DFT results

WI2 (space group Cmce) | r2SCAN+rVV10//rev-vdW-DF2 (remark: not checked against measurements) | formation energy (from solid W and I₂ gas): -0.49 eV per atom
NbAl3 (space group I4/mmm) | r2SCAN+rVV10 on rescaled r2SCAN geometries | formation energy: -0.48 eV per atom
m-ZrO2 | r2SCAN+rVV10//rev-vdW-DF2 (remark: not checked against measurements) | formation energy: -3.81 eV per atom; vs lab value: formation enthalpy = -1100.6 kJ/mol (baddeleyite, 298 K)
Hf3P2 (space group Pnma) | optB88-vdW//rev-vdW-DF2 (remark: not checked against measurements) | formation energy (from solid Hf and black phosphorus): -1.15 eV per atom
rock-salt TiC | optB88-vdW//rev-vdW-DF2 (remark: not checked against measurements) | formation energy: -0.94 eV per atom; vs lab value: formation enthalpy = -184.1 kJ/mol (298.15 K, oxygen bomb calorimetry)
RuO2 (space group P42/mnm) | r2SCAN+rVV10//rev-vdW-DF2 (remark: not checked against measurements; open d shells are described poorly without a U) | formation energy: -1.24 eV per atom; vs lab value: formation enthalpy = -72 kcal/mol (298 K)
Hf3Al2 (space group P42/mnm) | RPBE//rev-vdW-DF2 | formation energy: -0.33 eV per atom
MoP2 (space group Cmc21) | r2SCAN+rVV10//rev-vdW-DF2 (remark: not checked against measurements) | formation energy (from solid Mo and black phosphorus): -0.58 eV per atom
WCl3 (space group R-3) | optB88-vdW//rev-vdW-DF2 (remark: not checked against measurements; has imaginary modes; open d shells are described poorly without a U) | formation energy: -1.02 eV per atom
rock-salt ZrC (space group Fm-3m) | r2SCAN+rVV10//rev-vdW-DF2 (remark: not checked against measurements) | formation energy: -1.04 eV per atom; vs lab value: formation enthalpy = -202 kJ/mol (cubic, 298 K)
WF6 (space group Pnma) | r2SCAN+rVV10//rev-vdW-DF2 (remark: not checked against measurements; has imaginary modes) | formation energy: -2.91 eV per atom; vs lab value: WF6 (phase not stated): formation enthalpy = -418.2 kcal/mol, or -2.591 eV/atom (solid, referred to 298 K, above its melting point)
TiSi2 (space group Fddd) | RPBE on rescaled r2SCAN geometries | formation energy: -0.52 eV per atom; vs lab value: formation enthalpy = -170 kJ/mol (give or take 0.029, by high-temperature calorimetry)
Nb3B2 (space group P4/mbm) | r2SCAN+rVV10//rev-vdW-DF2 (remark: not checked against measurements) | formation energy: -0.73 eV per atom
cementite-type Pd3P | RPBE//rev-vdW-DF2 (remark: not checked against measurements; counts from a falsely ferromagnetic state of an element) | formation energy (from solid Pd and black phosphorus): -0.49 eV per atom
arsenopyrite-type RhP2 | RPBE//rev-vdW-DF2 (remark: not checked against measurements) | formation energy (from solid Rh and black phosphorus): -0.66 eV per atom
Sc4C3 (space group I-43d) | r2SCAN+rVV10//rev-vdW-DF2 (remark: not checked against measurements; counts from a magnetic state of an element, which rev-vdW-DF2 finds nonmagnetic) | formation energy: -0.68 eV per atom